DFT results

Tl2NaRhF6 [Fm-3m] / GGA-PBEsol / Poisson's ratio (Voigt–Reuss–Hill average) 0.321 / aggregate compressional wave velocity V_P 3.310 km/s / polycrystalline shear wave velocity 1.701 km/s / Debye temperature from elastic constants 229.2 K
Ti2S [P63/mmc] / HSEsol / calculated energy gap 0.0 eV; vs experiment: Ti2S (Pnnm): band gap = 0 eV (metallic, no gap)
Ti8Hg [I4/mmm] / r2SCAN+SOC / formation energy per atom 0.0 eV/atom
Cu5In [C2/m], +1.5% (001) biaxial strain / HSE06 / calculated energy gap 0.0 eV
Ti2HfMoC4 [P2/m] / HSE06 (remark: doubtful: it includes the strain energy of another functional's geometry) / formation energy per atom -0.7 eV/atom
K2TlCl3 [Immm], +1.5% (100) biaxial strain / GGA-PBEsol / mean atomic volume 31 Å3/atom
Rb2Na2HfS4 [C222] / HSE06 (remark: without LO-TO splitting) / highest-frequency Γ mode without LO–TO splitting 377 1/cm
Ti2IrAg [P4/mmm] / HSE06 / formation energy per atom -0.4 eV/atom
Ba2SrTe3 [P-3m1] / r2SCAN0 / calculated energy gap 3.2 eV
PdCu3 [P63/mmc] / r²SCAN / mean atomic volume 12 Å3/atom; vs experiment: PdCu3 (P4/mmm): volume = 12.50 Å³/atom (diffraction)
BeTe [F-43m], +1.12% shear deformation between [110] and [001] / SCAN / strain-induced change in total energy 0.476 meV per atom / τ 0.591 GPa
Se4I4BrCl3 [P1] / rVV10 / B_0 11 GPa
Ag2InAlSeS3 [P1] / r²SCAN / hole conductivity effective mass (directional harmonic mean) 0.615 mₑ
BaMg2Sb2 [I4/mmm], on the lattice of BaMg2Bi2 / LDA / calculated minimum vertical band gap 0.761 eV
Ta2PtGa3 [R-3m] / optB88-vdW (remark: doubtful: it includes the strain energy of another functional's geometry) / formation energy per atom -0.3 eV/atom
Ti3Mo2Si2C7 [R3m], -0.75% (0001) biaxial strain / r²SCAN / lowest optical-branch frequency at the BZ center (negative for an imaginary mode) 40.48 1/cm